| Compound | Space group | Method | Mean atomic volume [Å^3/atom] | experiment |
|---|---|---|---|---|
| ordered Mg₀.₇₅Zn₀.₂₅O | Cm | r2SCAN | 11.8 | - |
| SrMgIn2O5 | Pbam | r2SCAN | 12.7 | - |
| Fe₂O₃ | P4₁22 | r2SCAN+U | 10.9 | Fe2O3 (R-3c): volume = 10.06 Å³/atom (diffraction) |
| CoTi₂WN₅ | Pmn2₁ | r2SCAN | 9.9 | - |
| Heusler Co2MnSi | Fm-3m | r2SCAN+rVV10 | 10.8 | volume = 11.09 Å³/atom (diffraction) |
| AcS₂ | P4bm | r2SCAN | 25.6 | - |
| Nb7Ge | P21/m | r2SCAN | 17.8 | - |
| CoAlB | C2/m | r2SCAN | 10.0 | - |
| LiYCu₂O₄ | I4/mmm | r2SCAN+U | 10.8 | - |
| ScTi2Mn | I4/mmm | r2SCAN | 18.6 | - |
| FeTa₂Te₆ | C2/m | r2SCAN+rVV10 | 27.1 | - |
| Ra₂CaMoO₆ | Fm-3m | r2SCAN | 15.3 | - |
| BaFeZnAs₂ | P4/nmm | r2SCAN | 22.2 | - |
| PtGaSi₂ | P-3m1 | r2SCAN | 17.7 | - |
| Fe₂VO₅ | Cc | HSE06 | 10.2 | - |
| Ba2(AsO4)F | C2/m | r2SCAN | 16.6 | - |
| Al₂TaO₅ | P1 | r2SCAN | 9.7 | - |
| Zr3O2 | P3121 | r2SCAN | 15.2 | - |
| SrAl₃Ge₂ | C2/m | r2SCAN | 22.2 | - |
| CuZrO₃ | Pnma | r2SCAN | 10.4 | - |
| Pb2TiO5 | Aea2 | r2SCAN+rVV10 | 13.5 | - |
| AlVO3 | R-3 | r2SCAN | 9.3 | - |
| FeSn(SeO3)2 | P21 | r2SCAN+U+rVV10 | 13.6 | - |
| BeF₂ | C2/c | r2SCAN0 | 10.8 | BeF2 (P6222): volume = 12.43 Å³/atom (diffraction) |
| TiIn2Sn | Pmn21 | r2SCAN | 22.5 | - |
| Nb₆Mn₆BeSi₄C | P-62m | r2SCAN | 13.4 | - |
| MnRuO3(SO4) | P-1 | r2SCAN+U+rVV10 | 13.8 | - |
| Hf₂Nb₂C₃ | C2/m | r2SCAN | 13.4 | - |
| OsGa₂ | I4/mmm | r2SCAN+rVV10 | 13.9 | - |
| CuNiHfO₄ | P-1 | r2SCAN+U | 10.9 | - |
| Ba₃Fe₂O₈ | C2/m | r2SCAN | 15.5 | - |
| NbMn₄Si₂ | P4₂/mnm | r2SCAN | 13.4 | - |